crystal	symmetry	case	method	remark	calculated band gap [eV]	expt.
MgZn3O4	Amm2	+2.25% uniaxial deformation along [001]	DFT-LDA	-	1.16	Mg0.25Zn0.75O (alloy, wurtzite, P63mc): band gap = 3.8 eV (film, 300 K, optical absorption)
In3GaN4	Cm	+2.4% (100) biaxial strain, out-of-plane dimension fixed	GGA-PBEsol	-	0.00	-
CuAuO2	R-3m	in the unit cell of CuScO2	GGA-PBEsol	-	0.00	-
Hf2TiSnS8	-	nanosheet	SCAN	-	0.95	-
LiGaO2	I4_1/amd	-	HSE06@PBE	-	5.06	LiGaO2 (Pna21): band gap = 5.2 eV
HfCl4	P2/c	-	PBE0@PBE	-	6.20	-
Mo2SSe3	P3m1	-	GGA-PBEsol	-	0.64	-
ZrO2	P42/nmc	-	GLLB-SC	-	7.15	band gap = 5.8 eV (tetragonal)
Na2SrV4O12	P4/nbm	+1.5% uniaxial deformation along [110]	GGA-PBEsol	-	3.00	-
SrTiN2	P4/nmm	at 20 GPa	r²SCAN	-	0.98	SrTiN2 (P4/nmm) at ambient pressure: band gap = 1.63 eV (polycrystal, optical absorption edge)
TlCdLaMoO6	F-43m	-	DFT-LDA	-	1.91	-
Mn3Ni3AsP2	P-6	-	r²SCAN	not the ground state	0.00	-